With r²SCAN, we obtain for PrRhSi [P4/nmm] a volume per atom of 21.2 Å³ per atom.
Calculations on trigonal SbAsTe3 [P3c1, No. 158] (spin-restricted) with r2SCAN+rVV10 yield a volume per atom of 31.8 Å³ per atom.
Calculations on trigonal La7Ti8Sb8O45(BO3) [P3, No. 143] with r²SCAN yield a volume per atom of 13.6 Å³ per atom.
Calculations on 2H-niobium disulfide [P6_3/mmc, No. 194] with r²SCAN yield a volume per atom of 20.5 Å³ per atom.
With HSE, we obtain for monoclinic potassium bismuth oxide KBiO2 [C2/c, No. 15] a volume per atom of 19.7 Å³ per atom. In the lab, it shows a volume of 18.92 Å³/atom (diffraction).
With r²SCAN, we obtain for Ag2HgSiS4 [Pc] a volume per atom of 22.4 Å³ per atom.
Calculations on cubic bismuth manganese indium oxide Bi2Mn3InO11 [Pn-3, No. 201] with HSE yield a volume per atom of 10.6 Å³ per atom.
Calculations on Ge2P2Se6 [R-3] with r2SCAN+rVV10 yield a volume per atom of 25.0 Å³ per atom.